DFT results

1. Al$_6$Fe$_5$Mn (P4/mmm, tetragonal): PBEsol+DMFT max. long-lived d moment (PM state) 2.104 Bohr magnetons, maximum equal-time d-shell moment 2.636 Bohr magnetons
2. Nb3W5 (Im-3m), -3.6% biaxial strain in the (001) plane: r²SCAN calculated VBM–CBM gap 0.00 eV
3. TiYCl$_6$ (Fm$\bar{3}$m, cubic): r²SCAN ρ$_{calc}$ 2.274 g/cm³, nearest-neighbor distance averaged over all atoms 2.438 Å, a-axis lattice constant 10.07 Å, average nearest-neighbor distance at the 2-coordinate Cl site 2.517 Å
4. NiCoHfSi$_3$ (R3m, rhombohedral): HSE DOS within ~0.2 eV of E$_F$ 0.234 states/eV per atom
5. Cu$_7$MgS$_5$Se$_3$ (P3m1, trigonal), +1.5% biaxial strain in the (0001) plane, other dimensions held: HSE calculated VBM–CBM gap 0.00 eV
6. Ga$_2$Nb$_3$ (P4/mbm, tetragonal): r²SCAN cell volume per atom 16.7 Å³/atom; vs lab value: volume 16.77 Å³/atom (diffraction)
7. H$_2$Hg$_2$O$_3$ (P$\bar{3}$m1, trigonal), on the lattice of H2Cd2O3: DFT-LDA calculated VBM–CBM gap 0.00 eV
8. face-centered cubic ruthenium, -1% biaxial strain in the (111) plane: EAM (force field) cell volume per atom 14.1 Å³/atom; vs lab value: unstrained Ru (P63/mmc): volume 13.57 Å³/atom (diffraction)
9. ScBiO3 (P-1): GGA-PBEsol calculated VBM–CBM gap 2.49 eV
10. Ga$_3$NiCo$_2$ (P4/mmm, tetragonal), -1% biaxial strain in the (001) plane: GGA-PBEsol cell volume per atom 11.7 Å³/atom
11. white tin (tin): r²SCAN a-axis lattice constant 5.861 Å, unit-cell parameter c 3.215 Å, ρ$_{calc}$ 7.139 g/cm³, nearest-neighbor distance averaged over all atoms 3.039 Å, min. Sn–1NN distance 3.039 Å, longest Sn–X distance (X = first-shell neighbor) 3.215 Å; vs lab value: a = 5.83 Å (β), density 7.3 g/cm³ (A5, 298 K)
12. ruthenium tetroxide (C2/c, monoclinic), at 1 GPa: r2SCAN+D3(BJ) CBM effective mass 2.40 m₀